According to PBE, YCo$_2$ in P4/nmm, no. 129 has a volume of 17 Å³/atom. Experiment gives YCo2 (Fd-3m) a volume of 15.65 Å³/atom (diffraction).
According to r2SCAN+U, CrThO$_3$ in Pnma, no. 62 has a net magnetic moment of 0.0 μB/atom.